compound; space group; method; elastic shear modulus [GPa]; modulus of elasticity [GPa]; lab value
Nb4BeC2; Cmcm; r²SCAN; 127; 322; -
Mo2C; P-31m; r²SCAN; 154; 398; "Mo2C (Pbcn): shear modulus = 139 GPa (ultrasonic pulse-echo); Mo2C (β, hcp, P63/mmc): Young's modulus = 533 GPa"
As1 Ge1 Y2; R-3m, rhombohedral; r2SCAN+rVV10; 32; 85; -
Cd2 Cu1 Zr1; I4/mmm, tetragonal; r²SCAN; 44; 114; -
Co1 K1 O2; P63/mmc, hexagonal; r2SCAN+U; 91; 227; -
K1 O6 S1 V1; P21/c, monoclinic; r2SCAN+U; 10; 22; -
Mn1 O12 Sb4; P2, monoclinic; r2SCAN+U; 53; 135; -
Ge2 Pd3; Cmcm, orthorhombic; r²SCAN; 48; 129; -
Sr2BiO4; Pbam; r²SCAN; 48; 124; -
Ca3 Ga1 N3; P21/c, monoclinic; r²SCAN; 42; 109; -
B4 Ta2 Zr1; Immm, orthorhombic; r²SCAN; 230; 540; -
Ba5 Mg4 Zn4; I4/m, tetragonal; r²SCAN; 13; 32; -
Cu2 Mg1 Se4 Si1; I-42m, tetragonal; r²SCAN; 26; 70; -
Pt1 Sn1 Sr1; Pnma, orthorhombic; r²SCAN; 31; 82; -
Cu6 La1 Si2; P4/mmm, tetragonal; r²SCAN; 60; 156; -
Li3 Zn1; Fm-3m, cubic; r2SCAN+rVV10; 7; 19; -
N1 Zr4; Cmce, orthorhombic; r²SCAN; 64; 162; -
BeCdGe2Sb4; I-4; r²SCAN; 31; 77; -
LuGaO3; P63cm; r2SCAN+rVV10; 87; 227; -
CaB2C6; Cmmm; r²SCAN; 84; 210; -
Si3 Sr2 Zn5; P4mm, tetragonal; r²SCAN; 50; 121; -
Lu2 O5 Ti1; Ama2, orthorhombic; r²SCAN; 55; 147; -
Al4 S1 Se3; P63mc, hexagonal; r2SCAN+rVV10; 19; 48; -
ErCu4Ge2; P42/mnm; r²SCAN; 46; 123; -